First-principles data

PET-MAD-S 1.6 (machine-learned potential) predicts that the scandium gallium aluminum nitride ScGaAl₂N₄ [Pm, no. 6] has a lowest optical phonon at the zone centre (negative if imaginary) of 157.8 cm⁻¹.

r²SCAN predicts that the scandium iron oxide ScFeO₃ [Cc, no. 9] has a largest spin moment on one atom of 4.030 μB. In experiments on ScFeO3 (R3c), the ordered moment is 3.71 μB (for Fe, 5 K, neutron powder diffraction).

MACE-MPA-0 (machine-learned potential) gives Ge₇Si [P4̄3m, no. 215] (remark: without LO-TO splitting) a highest zone-center phonon frequency of 341 cm-1.

GGA-PBEsol predicts that MnNiSSe [Pmc2₁, no. 26] has a calculated band gap of 0.00 eV.

LDA gives In3PAs2 [Imm2] a volume of 26.7 Å³/atom.

GW (G0W0@PBE) gives α-CsPbI3 [Pm-3m] a calculated band gap of 2.07 eV.

GGA-PBEsol predicts that the tantalum arsenide TaAs [P6̄2m, no. 189] has a bulk modulus of 144 GPa.

r²SCAN predicts that CuCo2O4 [Imma] has a largest spin moment on one atom of 2.750 μB.